compound; space group; system; method; remark; result; observed
SnAlBa; P-6m2; on the lattice of BaAlGe; r²SCAN; -; bulk modulus 73 GPa; -
cadmium thioindate; C2; -; GGA-PBEsol; -; volume 25 Å³/atom; CdIn2S4 (Fd-3m): volume 22.48 Å³/atom (diffraction)
ordered Sn0.5Si1.5GeC; Pmm2; -; GGA-PBE; -; density of states within about 0.2 eV of the Fermi level 0.222 states/eV per atom; -
Al2In4N3P3; Cm; +2.25% shear strain between [010] and [100]; GGA-PBE; -; "mean distance to the nearest neighbour 2.142 Å; shortest distance from Al to its first shell of neighbours 1.883 Å; longest distance from Al to its first shell of neighbours 1.995 Å"; -
ZnHg2Te3; C2; -1% biaxial strain in the (001) plane; GLLB-SC; -; mean electron effective mass 0.24 m_e; -
Janus SnSSe; -; -; PBE+D3(BJ); -; formation energy -0.5 eV/atom; -
1T-HfS2; P-3m1; +1% biaxial strain in the (0001) plane, other dimensions held; PBE+D3(BJ); -; lowest optical phonon at the zone centre (negative if imaginary) 154.0 cm⁻¹; -
GeTi3O8; P312; -4.5% uniaxial strain along [0001], other dimensions held; HSE; -; theoretical band gap 5.3 eV; -
NiPtSi; F-43m; -; r²SCAN; -; lowest optical phonon at the zone centre (negative if imaginary) 209.3 cm⁻¹; -
ordered Ba0.5Sr0.5TiO3; Amm2; -; rigid-ion Morse (force field); doubtful; volume 12 Å³/atom; -
cubic perovskite lead metagermanate; -; +2% uniaxial strain along [001], other dimensions held; SCAN; -; "energy relative to the unstrained cell 4.002 meV/atom; uniaxial stress, positive in tension 5.896 GPa"; -
LaPd2Ge2; I4/mmm; +3% uniaxial strain along [100], other dimensions held; r²SCAN; -; "mean distance to the nearest neighbour 2.699 Å; shortest distance from La to its first shell of neighbours 3.328 Å; longest distance from La to its first shell of neighbours 3.414 Å"; -